First-principles data

PBE run on titanium orthosilicate (F-43m), +2.4% shear, axes [110] and [001] finished: calculated band gap E_g = 4.0 eV
HSE06 run on ordered W0.5Mo0.5Te2, 2D slab, in-plane ε_xx = ε_yy = +1.6% finished: calculated band gap E_g = 1.4 eV
WC run on BaSrO2 (R-3m), R-3m order finished: calculated band gap E_g = 2.4 eV
PBEsol+D3(BJ) run on Cd2AsPTe6 (Cm), on the lattice of Cd2SbPTe6 finished: calculated band gap E_g = 0.0 eV
LDA run on tetradymite-type Sb2SeTe2 (R-3m), uniaxially strained by +1.5% along [11-20] finished: calculated band gap E_g = 0.0 eV; vs experimental value: unstrained Sb2SeTe2 (R-3m): band gap = 0.34 eV (296 K, optical transmission)
HSE06@PBE run on h-boron nitride, uniaxially strained by -1.5% along [0001] finished: calculated band gap E_g = 4.7 eV; vs experimental value: unstrained BN (h-BN, P63/mmc): band gap = 5.97 eV (approximate)
HSE06@PBE run on cubic ZrO2 (Fm-3m) finished: calculated band gap E_g = 5.3 eV; vs experimental value: band gap = 5.8 eV (cubic fluorite, indirect)
HSE06@PBE run on HfSnSi2O8 (I-4m2), uniaxially strained by -0.5% along [001] finished: calculated band gap E_g = 4.8 eV
vdW-DF-cx run on SrAl2Se4 (Cccm) finished: calculated band gap E_g = 3.1 eV
LDA run on Cd2SSe (P3m1) finished: calculated band gap E_g = 0.5 eV
PBE run on cubic perovskite lead hafnate finished: calculated band gap E_g = 2.5 eV; vs experimental value: PbHfO3 (perovskite, Pbam): band gap = 3.4 eV (optical measurement)
PBEsol run on Pd2PtNi5 (P4/mmm), on the lattice of Mn2PtNi5 finished: calculated band gap E_g = 0.0 eV
GW (G₀W₀@LDA) run on B3 aluminum arsenide, biaxial ε_∥ = -3%, (001) plane finished: calculated band gap E_g = 1.7 eV; vs experimental value: unstrained AlAs (F-43m): band gap = 2.2 eV (298 K)
PBE run on AuTe2Cl (Cmcm), +0.5% uniaxial strain along [100] finished: calculated band gap E_g = 0.0 eV
HSE06 run on Mo4S7Se (P3m1) finished: calculated band gap E_g = 1.2 eV
PBE run on CoNiSi4 (R-3m), +1.5% uniaxial strain along [0001], other dimensions held finished: calculated band gap E_g = 0.0 eV
HSE06 run on SbGaN2 (P3m1) finished: calculated band gap E_g = 0.6 eV
HSE06@PBE run on MgSnZn2O4 (P-42m), uniaxially strained by +1.6% along [001] (remark: doubtful: the step to a band edge, which was taken from another method's bands, may not hold here) finished: calculated band gap E_g = 1.5 eV
PW91 run on ZnAl2P2I2 (C2), +2% biaxial strain in the (001) plane, other dimensions held finished: calculated band gap E_g = 1.1 eV
PBEsol run on YScGaN3 (Imm2) finished: calculated band gap E_g = 0.9 eV
PBE run on ReCoNiAl (P4mm) finished: calculated band gap E_g = 0.0 eV
vdW-DF-cx run on ScGe2InTe5 (P3m1) finished: calculated band gap E_g = 0.0 eV
HSE06@PBE run on PF5 (P63/mmc), +6.75% shear strain between [1-100] and [0001] finished: calculated band gap E_g = 10.1 eV
HSE06@PBE run on SnSSe (P2/m) finished: calculated band gap E_g = 1.3 eV; vs experimental value: SnSSe (alloy, P-3m1): band gap = 1.59 eV (nanostructure, diffuse reflectance)
GFN1-xTB (tight binding) run on Ag3CuI4 (R-3m) finished: calculated band gap E_g = 1.6 eV
GLLB-SC run on Cd5ZnS6 (R3), biaxial ε_∥ = -1%, (0001) plane finished: calculated band gap E_g = 2.6 eV
AM05 run on TaZrW2 (P2/m) finished: calculated band gap E_g = 0.0 eV
HSE06+D3(BJ)-ATM run on ScZnAlO4 (R3m), biaxial ε_∥ = -3%, (0001) plane finished: calculated band gap E_g = 5.1 eV
LDA run on RuCoNiSi6 (I4mm) finished: calculated band gap E_g = 0.0 eV
HSEsol run on ordered WSe0.5Te1.5 (P-3m1), P-3m1 ordered phase, 20% dissimilar pairs finished: calculated band gap E_g = 0.8 eV
HSE06 run on HgZn2Sn3P6 (P-4m2), +3% equibiaxial strain in (001), other strain components zero finished: calculated band gap E_g = 0.5 eV
WC run on Bi2RuTiO6 (R-3) finished: calculated band gap E_g = 0.3 eV